Calculated properties

crystal, space group, system, theory, remark, ω_max(Γ) [cm^-1], expt.
TaMoSe2Te2, P-6m2, -, PBE+D3(BJ), without LO-TO splitting, 328, -
PbSi5N8, Pm, -, PET-OMAD-S+D3(BJ) (machine-learned potential), without LO-TO splitting, 1004, -
FeMn2Ni, P4/mmm, -, SevenNet-l3i5 (machine-learned potential), not the ground state; doubtful: it relaxed to a cell whose proportions differ from the given one's by over 8%; without LO-TO splitting, 236, -
In2O2ClBr, Pmm2, -, DFT-LDA, without LO-TO splitting, 629, -
hexagonal cadmium telluride, -, -, DFT-LDA, without LO-TO splitting, 153, CdTe (F-43m): highest zone-centre phonon = 141 cm⁻¹ (Raman scattering)
InLiO, P4/mmm, at p = 5 GPa, PET-MAD-S 1.6 (machine-learned potential), without LO-TO splitting, 374, -
Ba3ZrPb2O9, P4/mmm, -, DFT (PBEsol), without LO-TO splitting, 672, -
cubic niobium monocarbide, -, (111)-plane biaxial strain: -1.5%, MACE-MPA-0 (machine-learned potential), without LO-TO splitting, 452, "unstrained NbC (Fm-3m): zone-centre TO phonon = 17 THz (zone-centre optical mode, TO and LO not distinguished)"
gamma-indium monoselenide, -, -, CHGNet 0.3.0+D3(BJ) (machine-learned potential), without LO-TO splitting, 166, "highest zone-centre phonon = 225 cm⁻¹ (γ (3R), single crystal, A1 nonpolar mode, Raman scattering)"
Ge3As4, I-43d, -, SevenNet-l3i5+D3(BJ) (machine-learned potential), without LO-TO splitting, 234, -
CsCl-type MgPd, Pm-3m, "uniaxial strain ∥ [001]: +3%, transverse dimensions constant", DFT (PBEsol), without LO-TO splitting, 237, -
NaCdSb, P4/nmm, -, DFT (PBEsol), without LO-TO splitting, 161, -
fluorite-type PtSn2, Fm-3m, -, DFT (PBE), without LO-TO splitting, 134, -
NbMoCo10, R-3, -, SevenNet-0 (machine-learned potential), without LO-TO splitting, 256, -
InSbTe4, Cmmm, -, DFT (PBE), without LO-TO splitting, 133, -
Mg3Pb3Zn2S8, C2/m, -, MACE-MPA-0+D3(BJ) (machine-learned potential), without LO-TO splitting, 330, -